First-principles data

When NiCuNb (Pma2) is calculated with HSE06 (remark: doubtful: it includes the strain energy of another functional's geometry), the ΔE$_f$ is 0.12 eV/atom.
When Mg$_3$P$_2$O$_8$ (Cmce) (+2% (001) biaxial strain) is calculated with PBEsol (remark: doubtful), the directional harmonic mean hole mass ⟨1/m$_h$*⟩⁻¹ is 2.972 mₑ.
When In4BP3As2 (Imm2) is calculated with r2SCAN, the onset of the high-absorption region (α ≥ 10/μm) is 2.020 eV, the 589 nm reflectivity is 36.56 %, the n(589 nm) is 3.984, the extinction coefficient k at 589 nm is 0.529, the n(193 nm) is 1.346 and the extinction coefficient k at 193 nm is 2.513.
We ran PBEsol on Tl$_3$AsSe$_3$ (R3m) (+2.25% axial strain in the [1$\bar{1}$00] direction) and found that its cell volume per atom is 27.9 Å³ per atom. As measured, unstrained Tl3AsSe3 (R3m) has a volume of 28.50 Å³/atom (diffraction).
We ran PBEsol on VGaO$_4$ (Cmmm) (constrained to the GaTaO$_4$ lattice) and found that its θ$_D$ from elastic constants is 605.1 K.
We ran PBEsol on Mn$_2$ScBa$_3$O$_9$ (P$\bar{3}$m1) (remark: not the ground state; doubtful) and found that its ΔE$_f$ is -2.57 eV/atom.
We ran HSE06 on MoNb$_{11}$ (Cmmm) and found that its DOS within ~0.4 eV of E$_F$ is 1.103 states/eV per atom.
We ran Stillinger-Weber (force field) on Zn$_2$Cd$_3$S$_5$ (I$\bar{4}$m2) and found that its elastic stiffness constant C$_{44}$ is 33.19 GPa, its ν$_{VRH}$ is 0.291, its aggregate compressional wave velocity V$_P$ is 5.037 km/s, its v$_t$ (polycrystal) is 2.736 km/s and its θ$_D$ from elastic constants is 321.1 K.